Computed values

Within DFT-PBEsol, the (0001) surface of Ni3S2 [R32] (14.0 Å film) is found to have a mean NN distance of 2.199 Å, a distance between the top and bottom atomic planes of the slab of 12.90 Å and a minimum atomic pair distance r$_{min}$ of 2.150 Å.
When InN (P63mc) is measured, the electron affinity is 5.8 eV. Within DFT-r2SCAN, the (10$\bar{1}$0) surface of wurtzite InN [P6$_{3}$mc] (t$_{film}$ = 6.1 Å) is found to have an electron affinity χ of 4.49 eV.
Within DFT-PBE, neutral hafnium on the bismuth site (Hf$_{\mathrm{Bi}}$) in tetragonal HfPtBi [I4mm] (27-site supercell) is found to have an avg. 1NN radial relaxation around the defect (+ outward, − inward) of -0.090 Å and a maximum host-atom displacement Δr$_{max}$ of 0.204 Å.
Measurements on Ag (P63/mmc) find a = 2.93, c = 4.79 Å (diffraction). Within DFT-r2SCAN, hcp Ag [P6$_{3}$/mmc] is found to have a unit-cell parameter a of 2.901 Å and a c-axis lattice parameter of 4.767 Å.
Within DFT-PBE, the neutral silver vacancy (V$_{\mathrm{Ag}}$) in rhombohedral Au$_{3}$Ag [R$\bar{3}$m] (32-atom host supercell, Au-rich regime) (remark: doubtful: it includes the strain energy of another functional's geometry) is found to have an energy of formation of 0.73 eV.
Within MACE-MPA-0 (machine-learned potential), monoclinic MgZn$_{3}$Si$_{4}$O$_{12}$ [C2] is found to have a θ$_{D}$ from the mean sound velocity of 539.4 K.
Within rev-vdW-DF2, a nanosheet of monoclinic ordered InTe$_{0.5}$Se$_{0.5}$ [Cm] (2 ML) (remark: doubtful) is found to have an electron affinity χ of 4.78 eV.
Within DFT-PBEsol, tetragonal Lu$_{2}$Si$_{4}$TaNbO$_{16}$ [P$\bar{4}$m2] is found to have an ε(0) of 13.0.
Within PET-OMat-S (machine-learned potential), TaMoN2 [P-3m1] is found to have a min. optical phonon freq. at Γ (imag. as negative) of 147.0 cm^-1.
Within DFT-PBEsol, monoclinic Ag$_{3}$InBi$_{2}$O$_{6}$ [C2/m] is found to have a calculated VBM–CBM gap of 1.46 eV.
Within DFT-PBE, rhombohedral Bi$_{4}$Sn$_{3}$GeO$_{14}$ [R$\bar{3}$m] (remark: doubtful: the cell and its end members may not have kept one structure) is found to have an energy relative to the composition-weighted average of Bi$_{2}$Sn$_{2}$O$_{7}$ and Bi$_{2}$Ge$_{2}$O$_{7}$ in their Fd$\bar{3}$m forms of -0.160 meV atom⁻¹.
rhombohedral Au$_{6}$AsPS$_{6}$ [R3] was studied in DFT-PBEsol, where its orientationally averaged effective hole mass (harmonic average) equals 0.918 m0, its Hill-averaged shear modulus G$_{H}$ equals 10.52 GPa, its Young's modulus (Voigt–Reuss–Hill average) equals 28.72 GPa, its max. Γ phonon freq. (computed cell) equals 410.3 cm^-1, its energy relative to the composition-weighted average of Au$_{3}$AsS$_{3}$ and Au$_{3}$PS$_{3}$ in their R3c forms equals 0.770 meV atom⁻¹ and its Poisson's ratio (Voigt–Reuss–Hill average) equals 0.365.
In experiments on CoNi (Fm-3m), the ordered moment is 1.8 μB (for Co, neutron diffraction). CoNi [R-3m] was studied in DFT-PBEsol, where its density of states N(E) averaged over approximately E$_{F}$ ± 0.2 eV equals 1.077 states/eV per atom, its mean Fermi velocity ⟨v$_{F}$⟩ equals 3.468 10⁵ m/s, its spin polarization P close to the Fermi level equals -70.82 % and its largest atomic spin magnetic moment equals 1.683 μB.
orthorhombic Hf$_{3}$SnSi$_{2}$Ge$_{2}$O$_{16}$ [Pmm2] was studied in vdW-DF-cx (remark: doubtful: it includes the strain energy of another functional's geometry), where its heat of formation equals -2.68 eV/atom.
Within DFT-PBE, VCr3Te6 [R-3] is found to have a net spin moment of 1.10 μB per atom.
Within AM05, gallium substituting for titanium (Ga$_{\mathrm{Ti}}$) (site 3 of 3) in tetragonal Ba$_{2}$SrTi$_{3}$O$_{9}$ [P4mm] (site fraction 1/6) (remark: doubtful) is found to have a net magnetic moment of the simulation cell (spin only) of 0.012 μB and a largest atomic spin magnetic moment of 0.001 μB.